First-principles data

PET-MAD-S 1.6 (machine-learned potential) gives Al4PAs3 [Pmm2] (-3% uniaxial strain along [001]) a mean phonon thermal conductivity κph at a temperature of 300 K of 57.73 W/m·K and a directionally averaged lattice thermal conductivity at room temperature without isotope scattering of 57.73 W/m·K.
PET-OMat-S (machine-learned potential) gives aluminum niobate (AlNbO₄) [I4̄m2] ((001) in-plane biaxial strain of -1%) a mean phonon thermal conductivity κph at a temperature of 300 K of 11.06 W/m·K, a lattice contribution to the thermal conductivity normal to the c axis at room temperature of 12.65 W/m·K, a lattice thermal conductivity κL along c at room temperature of 7.864 W/m·K and a directionally averaged lattice thermal conductivity at room temperature without isotope scattering of 11.06 W/m·K. Experimentally, unstrained AlNbO4 (C2/m) has a thermal conductivity of 2 W/(m K) (polycrystal, 90.6% dense, 298 K, laser flash with DSC heat capacity).
PET-OMAD-S (machine-learned potential) gives GaAl2P2As [P3m1] (-1% uniaxial strain along [11-20]) a mean phonon thermal conductivity κph at a temperature of 300 K of 36.48 W/m·K, a lattice contribution to the thermal conductivity normal to the c axis at room temperature of 40.78 W/m·K, a lattice thermal conductivity κL along c at room temperature of 27.89 W/m·K and a directionally averaged lattice thermal conductivity at room temperature without isotope scattering of 36.96 W/m·K.
PET-OMat-S+D3(BJ) (machine-learned potential) gives Al6As5Sb [P3m1] (+3% biaxial strain in the (0001) plane) a mean phonon thermal conductivity κph at a temperature of 300 K of 29.95 W/m·K, a lattice contribution to the thermal conductivity normal to the c axis at room temperature of 36.37 W/m·K, a lattice thermal conductivity κL along c at room temperature of 17.10 W/m·K and a directionally averaged lattice thermal conductivity at room temperature without isotope scattering of 30.10 W/m·K.
PET-MAD-S 1.6 (machine-learned potential) predicts that Li₄MgZn₃As₄ [P4̄3m] has a mean phonon thermal conductivity κph at a temperature of 300 K of 4.844 W/m·K and a directionally averaged lattice thermal conductivity at room temperature without isotope scattering of 4.963 W/m·K.
PBEsol predicts that zircon-type yttrium arsenate has a mean phonon thermal conductivity κph at a temperature of 300 K of 11.50 W/m·K, a lattice contribution to the thermal conductivity normal to the c axis at room temperature of 9.563 W/m·K, a lattice thermal conductivity κL along c at room temperature of 15.36 W/m·K and a directionally averaged lattice thermal conductivity at room temperature without isotope scattering of 11.51 W/m·K.
PET-OMAD-S (machine-learned potential) gives Sc₂InAl₃N₆ [P3̄m1] ((0001) in-plane biaxial strain of +0.8%) a mean phonon thermal conductivity κph at a temperature of 300 K of 10.29 W/m·K, a lattice contribution to the thermal conductivity normal to the c axis at room temperature of 10.87 W/m·K, a lattice thermal conductivity κL along c at room temperature of 9.126 W/m·K and a directionally averaged lattice thermal conductivity at room temperature without isotope scattering of 10.30 W/m·K.
r2SCAN predicts that GeSi3 [P3m1] (at 8 GPa) (remark: doubtful: two programs disagree under PBEsol) has a mean phonon thermal conductivity κph at a temperature of 300 K of 82.58 W/m·K, a lattice contribution to the thermal conductivity normal to the c axis at room temperature of 93.90 W/m·K, a lattice thermal conductivity κL along c at room temperature of 59.94 W/m·K and a directionally averaged lattice thermal conductivity at room temperature without isotope scattering of 94.06 W/m·K. In the lab, Si0.75Ge0.25 (alloy, amorphous) shows a thermal conductivity of 0.76 W/(m K) (298 K, sputtered film, out-of-plane).
r2SCAN gives SnSi2C3 [Imm2] a mean phonon thermal conductivity κph at a temperature of 300 K of 133.2 W/m·K and a directionally averaged lattice thermal conductivity at room temperature without isotope scattering of 158.5 W/m·K.
PBEsol predicts that gallium nitride (GaN) has a mean phonon thermal conductivity κph at a temperature of 300 K of 220.3 W/m·K, a lattice contribution to the thermal conductivity normal to the c axis at room temperature of 221.8 W/m·K, a lattice thermal conductivity κL along c at room temperature of 217.3 W/m·K and a directionally averaged lattice thermal conductivity at room temperature without isotope scattering of 296.8 W/m·K. Experimentally, it has a thermal conductivity of 210 W/(m K) (300 K), a thermal conductivity of 2 W/(cm K) (single crystal, 1e+18 carriers per cm³, in the basal plane, 298 K, n-type, laser flash) and a thermal conductivity of 225 W/(m K) (wurtzite, along c, low defect density, natural isotopes).
r2SCAN predicts that TiSnO₄ [I4̄m2] (1/1 SL) (remark: doubtful: two programs disagree under PBEsol) has a mean phonon thermal conductivity κph at a temperature of 300 K of 11.17 W/m·K, a lattice contribution to the thermal conductivity normal to the c axis at room temperature of 13.65 W/m·K, a lattice thermal conductivity κL along c at room temperature of 6.200 W/m·K and a directionally averaged lattice thermal conductivity at room temperature without isotope scattering of 11.26 W/m·K.
r2SCAN predicts that antifluorite potassium oxide (remark: doubtful: two programs disagree under PBEsol) has a mean phonon thermal conductivity κph at a temperature of 300 K of 3.944 W/m·K and a directionally averaged lattice thermal conductivity at room temperature without isotope scattering of 3.958 W/m·K.
PET-OMAD-S (machine-learned potential) predicts that La₂S₂Te [Immm] has a mean phonon thermal conductivity κph at a temperature of 300 K of 2.297 W/m·K and a directionally averaged lattice thermal conductivity at room temperature without isotope scattering of 2.308 W/m·K.
PET-MAD-S 1.6+D3(BJ) (machine-learned potential) gives SrCaTe₂ [R3m] a mean phonon thermal conductivity κph at a temperature of 300 K of 4.303 W/m·K, a lattice contribution to the thermal conductivity normal to the c axis at room temperature of 4.056 W/m·K, a lattice thermal conductivity κL along c at room temperature of 4.798 W/m·K and a directionally averaged lattice thermal conductivity at room temperature without isotope scattering of 4.403 W/m·K.
PET-OMAD-S (machine-learned potential) predicts that AlBP₂ [P3m1] has a mean phonon thermal conductivity κph at a temperature of 300 K of 57.16 W/m·K, a lattice contribution to the thermal conductivity normal to the c axis at room temperature of 60.58 W/m·K, a lattice thermal conductivity κL along c at room temperature of 50.31 W/m·K and a directionally averaged lattice thermal conductivity at room temperature without isotope scattering of 58.01 W/m·K.
PET-OMAD-S (machine-learned potential) predicts that M-yttrium tantalate [C2/c] has a mean phonon thermal conductivity κph at a temperature of 300 K of 5.131 W/m·K and a directionally averaged lattice thermal conductivity at room temperature without isotope scattering of 5.133 W/m·K.
PET-MAD-S 1.6 (machine-learned potential) gives c-boron nitride (-2.4% uniaxial deformation along [001]) a mean phonon thermal conductivity κph at a temperature of 300 K of 917.8 W/m·K, a lattice contribution to the thermal conductivity normal to the c axis at room temperature of 917.4 W/m·K, a lattice thermal conductivity κL along c at room temperature of 918.4 W/m·K and a directionally averaged lattice thermal conductivity at room temperature without isotope scattering of 1842 W/m·K. In the lab, unstrained BN (cubic, F-43m) shows a thermal conductivity of 6 W/(cm K) (polycrystal), a thermal conductivity of 749 W/(m K) (300 K) and a thermal conductivity of 6 W/(cm K), or 600 W/(m K) (300 K).
PBEsol predicts that zirconium titanate (ZrTiO₄) [C2] ((001) in-plane biaxial strain of +3%) (remark: doubtful: two programs disagree under PBEsol) has a mean phonon thermal conductivity κph at a temperature of 300 K of 4.389 W/m·K and a directionally averaged lattice thermal conductivity at room temperature without isotope scattering of 4.405 W/m·K.
r2SCAN gives ZnAl2O4 spinel [Fd-3m] (-1% biaxial strain in the (001) plane) a mean phonon thermal conductivity κph at a temperature of 300 K of 31.12 W/m·K, a lattice contribution to the thermal conductivity normal to the c axis at room temperature of 31.13 W/m·K, a lattice thermal conductivity κL along c at room temperature of 31.11 W/m·K and a directionally averaged lattice thermal conductivity at room temperature without isotope scattering of 32.07 W/m·K. Experiment gives unstrained ZnAl2O4 (Fd-3m) a thermal conductivity of 27.3 W/(m K) (ceramic, 97.0% dense, xenon flash).
PET-OMat-S (machine-learned potential) predicts that MgCN2 [Pnma] has a mean phonon thermal conductivity κph at a temperature of 300 K of 9.162 W/m·K and a directionally averaged lattice thermal conductivity at room temperature without isotope scattering of 9.376 W/m·K.
r2SCAN predicts that MgZnSe2 [R3m] (at 6 GPa) has a mean phonon thermal conductivity κph at a temperature of 300 K of 11.63 W/m·K, a lattice contribution to the thermal conductivity normal to the c axis at room temperature of 12.12 W/m·K, a lattice thermal conductivity κL along c at room temperature of 10.67 W/m·K and a directionally averaged lattice thermal conductivity at room temperature without isotope scattering of 12.17 W/m·K.
PBEsol predicts that B₂AsP [P3m1] (2/2 SL) has a mean phonon thermal conductivity κph at a temperature of 300 K of 319.0 W/m·K, a lattice contribution to the thermal conductivity normal to the c axis at room temperature of 408.4 W/m·K, a lattice thermal conductivity κL along c at room temperature of 140.3 W/m·K and a directionally averaged lattice thermal conductivity at room temperature without isotope scattering of 342.3 W/m·K.
r2SCAN gives Y₂Zn₂AsSbO₂ [P4mm] (remark: doubtful) a mean phonon thermal conductivity κph at a temperature of 300 K of 3.551 W/m·K, a lattice thermal conductivity κL along c at room temperature of 2.074 W/m·K and a directionally averaged lattice thermal conductivity at room temperature without isotope scattering of 3.564 W/m·K.
PET-OMat-S (machine-learned potential) predicts that GaAl₃N₄ [C2/m] ((001) in-plane biaxial strain of -2%) has a mean phonon thermal conductivity κph at a temperature of 300 K of 22.27 W/m·K and a directionally averaged lattice thermal conductivity at room temperature without isotope scattering of 22.42 W/m·K.
r2SCAN gives Mg₆ZnO₇ [I4/mmm] ((110) in-plane biaxial strain of +0.8%) a mean phonon thermal conductivity κph at a temperature of 300 K of 20.84 W/m·K, a lattice contribution to the thermal conductivity normal to the c axis at room temperature of 24.57 W/m·K and a directionally averaged lattice thermal conductivity at room temperature without isotope scattering of 21.91 W/m·K.
r2SCAN gives Sc2GeSe4 [Fd-3m] (remark: doubtful) a mean phonon thermal conductivity κph at a temperature of 300 K of 1.558 W/m·K and a directionally averaged lattice thermal conductivity at room temperature without isotope scattering of 1.567 W/m·K.
PET-MAD-S 1.6+D3(BJ) (machine-learned potential) gives cubic sodium sulfide a mean phonon thermal conductivity κph at a temperature of 300 K of 9.223 W/m·K and a directionally averaged lattice thermal conductivity at room temperature without isotope scattering of 9.262 W/m·K.
PET-OMat-S+D3(BJ) (machine-learned potential) predicts that chalcopyrite ZnSnP2 [I-42d] has a mean phonon thermal conductivity κph at a temperature of 300 K of 39.35 W/m·K, a lattice contribution to the thermal conductivity normal to the c axis at room temperature of 39.27 W/m·K, a lattice thermal conductivity κL along c at room temperature of 39.51 W/m·K and a directionally averaged lattice thermal conductivity at room temperature without isotope scattering of 45.54 W/m·K. Experimentally, ZnSnP2 (I-42d) has a thermal conductivity of 4.2 W/(m K) (polycrystal, 300 K, flash thermal diffusivity).
PET-OMAD-S (machine-learned potential) predicts that magnesium oxide (MgO) [P4₂/mnm] has a mean phonon thermal conductivity κph at a temperature of 300 K of 68.47 W/m·K, a lattice contribution to the thermal conductivity normal to the c axis at room temperature of 61.51 W/m·K, a lattice thermal conductivity κL along c at room temperature of 82.40 W/m·K and a directionally averaged lattice thermal conductivity at room temperature without isotope scattering of 73.99 W/m·K. Experiment gives MgO (Fm-3m) a thermal conductivity of 60 W/(m K) (295 K) and a thermal conductivity of 36 W/(m K) (filler material). Experiment gives MgO (cubic, Fm-3m) a thermal conductivity of 37.7 W/(m K) (311 K).
PET-OMat-S (machine-learned potential) predicts that cubic antiperovskite Mg₃NSb (under an applied pressure of 2 GPa) has a mean phonon thermal conductivity κph at a temperature of 300 K of 7.714 W/m·K and a directionally averaged lattice thermal conductivity at room temperature without isotope scattering of 7.917 W/m·K.
r2SCAN predicts that zinc telluride (ZnTe) has a mean phonon thermal conductivity κph at a temperature of 300 K of 21.12 W/m·K and a directionally averaged lattice thermal conductivity at room temperature without isotope scattering of 22.11 W/m·K. When it is measured, the thermal conductivity is 18 W/(m K) (cubic, 300 K).
PET-MAD-S 1.6 (machine-learned potential) gives GaBNP [P3m1] a mean phonon thermal conductivity κph at a temperature of 300 K of 123.2 W/m·K, a lattice contribution to the thermal conductivity normal to the c axis at room temperature of 144.3 W/m·K, a lattice thermal conductivity κL along c at room temperature of 81.03 W/m·K and a directionally averaged lattice thermal conductivity at room temperature without isotope scattering of 131.8 W/m·K.